Calculated properties

compound, symmetry, case, theory, remark, result, measured
Ge1 O7 Si1 Y2, Cm, -, DFT (PBE), -, length of lattice vector a 6.981 Å; cell parameter along the b axis 9.151 Å; cell length c 4.894 Å, -
Ga2SeS, Pmn21, "(110) surface, 10.4 Å film", PBE0@PBE, -, IP 6.41 eV, -
Bi1 Sb1 Se2 Te1, R3m, "atomically thin sheet, 1L", r2SCAN+D3(BJ), -, direction-averaged hole mass mh (harmonic mean) 0.489 m0, -
(101) bct indium surface, -, 13.8 Å thin film, DFT (PBE), -, electronic density of states near the Fermi level (within about 0.2 eV) 0.531 states/eV per atom, -
AlGaPAs, I212121, -, GFN1-xTB (tight binding), -, mixing energy relative to Al₂PAs and Ga₂PAs in the P-4m2 structure -40.70 meV per atom, -
(100) C1 Si1 Ti2 surface, Pmn2₁, 4.5 Å thin film, DFT (PBEsol), doubtful: it includes the strain energy of another functional's geometry, surface energy σ 2.73 J/m2, -
YF3, Pm-3m, -, DFT (PBEsol), -, electron effective mass 0.65 m0, -
Hf3CN2, I4/mmm, "neutral Hf vacancy (next to 1 C and 5 N), 30-atom cell, from the pure elements", DFT (PBE), -, defect formation enthalpy ΔHf 3.02 eV, -
3R-WS2, R3m, "Se substituting for S (site 1 of 2), 1 in 24", PET-OMAD-S+D3(BJ) (machine-learned potential), -, energy of substitution 0.70 eV, -
bismuth telluride (Bi₂Te₃), R-3m, "atomically thin sheet, number of layers: 2", DFT (PBE), -, electron affinity 4.29 eV, Bi2Te3 (R-3m): electron affinity 5.2 eV
(100) body-centered tetragonal zinc oxide surface, -, 8.3 Å thin film, DFT (PBEsol), -, IP 5.66 eV, "ZnO (P63mc): ionisation energy 7.7 eV (hole-blocking layer, quoted as HOMO level)"
Ir1 Si2 Ta1, Pmn2₁, -, PET-MAD-S 1.6 (machine-learned potential), -, volume per atom 14.3 Å³/atom, -
iron monoantimonide (FeSb), Cmcm, "Si_{Sb}, sublattice concentration 1/16", DFT (PBEsol), -, electronic density of states near the Fermi level (within about 0.4 eV) 0.843 states/eV per atom; spin polarisation near the Fermi level -1.21 %; M_tot per cell 0.213 μ_B; highest spin magnetic moment among all atomic sites 1.511 μ_B, -
ordered TiBr₁.₅Cl₂.₅, P1, -, rSCAN, doubtful: it includes the strain energy of another functional's geometry, mixing energy relative to TiCl₄ and TiBr₄ in the P2/c structure 2.049 meV per atom, -
indium sulfide (In₂S₃), Cc, "Mg_{In} (4-fold site), 25% Mg-doped", DFT (PBEsol), -, length of lattice vector a 11.70 Å; cell parameter along the b axis 6.841 Å; cell length c 7.798 Å; average bond length at the dopant site (4 nearest neighbors) 2.453 Å; volumetric strain based on volume per atom 1.031 %, -
ordered Bi₂Se₀.₅Te₂.₅, P2/m, "atomically thin sheet, number of layers: 2", PBE+D3(BJ), -, ⟨dNN⟩ 3.066 Å; distance between the outermost atomic planes 17.62 Å; mean layer spacing 10.08 Å, -
tin (Sn), P6₃/mmc, "(0001) facet, H-terminated 23.0 Å slab", MACE-MPA-0 (machine-learned potential), -, excess energy per unit surface area vs. the bulk and free H₂ molecules 0.303 J/m2, -
GaAlN2, P3m1, "Si substituting for N (site 1 of 6), 16.7% Si", DFT (PBE), -, length of lattice vector a 3.186 Å; cell length c 16.95 Å; average bond length at the dopant site (4 nearest neighbors) 2.459 Å; volumetric strain based on volume per atom 10.93 %, -
(100) ordered RuGe₀.₅Si₀.₅ surface, P2₁, 19.2 Å thin film, DFT (r2SCAN), -, calculated VBM–CBM gap 0.00 eV, "bulk RuGe0.5Si0.5 (alloy, P213): band gap 0.2 eV (electrical transport)"
As1 Ge1 Se1, -, "Ge_{As}⁰ in a sheet, periodic cell with 24 atoms", PBE+D3(BJ), -, M_tot per cell 1 μ_B; highest spin magnetic moment among all atomic sites 0.425 μ_B, -
(100) As1 Ga3 Sb2 surface, I-4m2, 8.5 Å thin film, DFT (r2SCAN), -, ⟨dNN⟩ 2.547 Å; film thickness (nucleus to nucleus) 7.006 Å; separation of the closest pair of atoms 2.427 Å, -
MoPt, Pmma, -, DFT (PBEsol), "doubtful: the average over energy may be far from the value at the Fermi level itself, and can even change the other way", electronic density of states near the Fermi level (within about 0.4 eV) 0.675 states/eV per atom, -
Pb4SnS2Te3, R-3m, "(11-20) surface, 4.4 Å film", DFT (r2SCAN), -, electron affinity 3.38 eV, -
TlBiTe2, R-3m, -, PET-OMat-S (machine-learned potential), -, volume per atom 36.6 Å³/atom, -
ordered PbBr₀.₅I₁.₅, P3m1, "Br_{Pb}⁰ (next to 3 Br and 3 I), 24-atom supercell, elemental reference states", SevenNet-l3i5+D3(BJ) (machine-learned potential), -, defect formation enthalpy ΔHf 2.03 eV, -
C1 Si5, P-6m2, "V_{Si}⁰ (site 4 of 5), periodic cell with 36 atoms", DFT (r2SCAN), -, electronic density of states near the Fermi level (within about 0.4 eV) 0.174 states/eV per atom, -
ordered Ga₀.₇₅Al₀.₂₅Sb, Pmm2, "Sn_{Sb} (next to 2 Al and 2 Ga), sublattice concentration 1/16", PBE+D3, doubtful: it includes the strain energy of another functional's geometry, energy of substitution 0.72 eV, -
C1 N1 Nb1 Ti1, P4/mmm, "V_{C}⁰, 32-atom supercell, elemental reference states", DFT (r2SCAN), doubtful, defect formation enthalpy ΔHf 0.65 eV, -
(11-20) ordered Mg₀.₅Cd₀.₅Se surface, R-3m, 3.9 Å thin film, DFT (PBEsol), -, IP 5.31 eV, -
aluminum chloride (AlCl₃), R-3c, "Alᵢ⁰, supercell size: 32 atoms, chemical potential limit: Cl-rich", SCAN, doubtful: it includes the strain energy of another functional's geometry, defect formation enthalpy ΔHf 9.91 eV, -
Cd1 Cl6 Ge1, -, atomically thin sheet, DFT (r2SCAN), -, electron effective mass 4.53 m0, -
aluminum tantalate (AlTaO₄), C2/m, -, MACE-MPA-0 (machine-learned potential), -, volume per atom 12.2 Å³/atom, volume 11.73 Å³/atom (diffraction)